At the MACE-MPA-0 (machine-learned potential) level, Sn2ZrTiO6 (space group R3m, no. 160) shows a lowest zone-center optical phonon frequency (negative if imaginary) of 42.23 1/cm.
According to GW (G0W0 from LDA), Na3Cl2I (space group P-3m1, no. 164) (+2.4% (0001) biaxial strain) has a theoretical E_g (direct) of 5.166 eV.
According to HSE06@PBE, PbGe3Te4 (space group Pm, no. 6) has a theoretical E_g of 0.39 eV.
According to GGA-PBEsol, TlBi (space group Pm-3m, no. 221) (under 0.5 GPa pressure) has a volume per atom of 29.0 Å³ per atom.
According to GFN1-xTB (tight binding), InGa3P4 (space group P3m1, no. 156) has a bulk modulus B_0 of 72 GPa.
At the r²SCAN level, an atomically thin sheet of WMoTe4 shows an ionization potential of 4.93 eV.
According to GGA-PBEsol, an atomically thin sheet of NbO2 (uniaxial ε = +1.6% along the shortest lattice translation) (remark: doubtful: the cells may differ in a second way, such as a distortion that only some of them made, so their differences needn't come from the stated change) has a work function of 7.07 eV.
According to GGA-PBE, Cd (space group Fm-3m) (remark: doubtful) has a Fermi velocity averaged over the Fermi surface of 14.28 10⁵ m/s.
At the revTPSS level, MgNi2Si (space group P63/mmc, no. 194) shows a theoretical E_g of 0.00 eV.
According to GGA-PBEsol, NbSnC2 (space group R3m, no. 160) has a ρ of 6.511 g/cm3, an average nearest-neighbor distance ⟨d_NN⟩ of 2.099 Å, a unit-cell parameter a of 3.450 Å, a cell parameter along the c axis of 17.49 Å and an average distance from the Sn site to its 4 nearest neighbors of 2.184 Å.
At the LDA level, AlB5N3P3 (space group Amm2, no. 38) shows an electron effective mass of 0.16 m₀.
At the MACE-MPA-0 (machine-learned potential) level, NiSb (space group Fm-3m) shows a volume per atom of 18.5 Å³ per atom. When NiSb (P63/mmc) is measured, the volume is 17.22 Å³/atom (diffraction).
According to r²SCAN, cubic PbTiO3 (space group Pm-3m) (started as Pmmm) has a total-energy difference E − E_P4mm of 30.97 meV atom⁻¹.
According to GGA-PBE, marcasite-type RuAs2 (space group Pnnm) (+2% biaxial strain in the (001) plane) has a unit-cell parameter a of 5.595 Å, a unit cell dimension b of 6.366 Å, a cell parameter along the c axis of 2.981 Å, a ρ of 7.849 g/cm3, an average nearest-neighbor distance ⟨d_NN⟩ of 2.513 Å and a distance from ruthenium to the closest atom in its first coordination shell of 2.513 Å. When RuAs2 (Pnnm) is measured, a = 5.41, b = 6.17 Å (on the paper's own axes). When unstrained RuAs2 (loellingite, Pnnm) is measured, the density is 8.364 g/cm³ (298 K).
According to optB88-vdW, elpasolite Cs2NaInCl6 (-1.6% (001) biaxial strain) has a volume per atom of 28.8 Å³ per atom.
According to GGA-PBEsol, CuInO2 (space group R3m, no. 160) has an E_form of -0.90 eV per atom.
According to PET-MAD-S 1.6 (machine-learned potential), TaNbC2 (space group P-6m2, no. 187) has a volume per atom of 11.7 Å³ per atom.
According to WC, HgZn4S3Se2 (space group Cm, no. 8) (remark: without LO-TO splitting) has an ω_max(Γ) of 342 1/cm.
According to optB88-vdW, Sr2TiNbO6 (space group P4/mmm, no. 123) (+0.8% [110] uniaxial strain) has a N(E) within ~0.2 eV of E_F of 0.197 states/eV per atom.
According to GGA-PBE, SnSiGeO6 (space group P1, no. 1) (remark: doubtful) has a directionally averaged hole effective mass (harmonic mean) of 3.868 m₀.
At the MACE-MPA-0 (machine-learned potential) level, CdSc2S4 (space group Ama2, no. 40) shows a shear sound speed (polycrystalline) of 2.697 km/s and a Debye temperature Θ_D from the average sound velocity of 316.0 K.
According to GGA-PBE, Nb2CN (space group P4/mmm, no. 123) (+1.5% [100] uniaxial strain) has a theoretical E_g of 0.00 eV.
According to GGA-PBE, Ti7Ru3Al4 (space group P4mm, no. 99) has a volume per atom of 15.7 Å³ per atom.
According to MACE-MPA-0 (machine-learned potential), InScB4N6 (space group P3m1, no. 156) has an E_form of -0.48 eV per atom.
According to LDA, Cd2AsI (space group P3m1) (remark: doubtful: it includes the strain energy of another functional's geometry) has an E_form of -0.29 eV per atom.
According to GGA-PBEsol, Al2NP (space group P3m1) has a volume per atom of 14.9 Å³ per atom.
According to MEAM (force field), MnFeCo3Ni3 (space group P4mm) (+4.5% uniaxial strain along [001]) has an elastic strain energy of 11.48 meV atom⁻¹ and an axial stress under uniaxial loading (tensile positive) of 7.407 GPa.
According to GGA-PBEsol, Al4AsP3 (space group P-43m) has a volume per atom of 21.0 Å³ per atom.
At the PET-OMAD-S (machine-learned potential) level, ZrMo3C2N2 (space group P-3m1, no. 164) (+1% (11-20) biaxial strain) shows a volume per atom of 10.8 Å³ per atom.
According to r²SCAN, Co2FeSi (space group Fm-3m, no. 225) has a net spin moment of 1.50 μB/atom. Experimentally, Co2FeSi (Fm-3m) has a saturation moment per atom of 1.48 μB (1.8 K, SQUID magnetometry).
At the GGA-PBEsol level, wurtzite ZnS (space group P63mc, no. 186) (+2.4% uniaxial deformation along [11-20], cell otherwise fixed) shows an elastic strain energy of 3.890 meV atom⁻¹ and an axial stress under uniaxial loading (tensile positive) of 2.889 GPa.
At the PET-OMat-S (machine-learned potential) level, TiTaN2 (space group P-3m1, no. 164) shows a lowest zone-center optical phonon frequency (negative if imaginary) of 166.0 1/cm.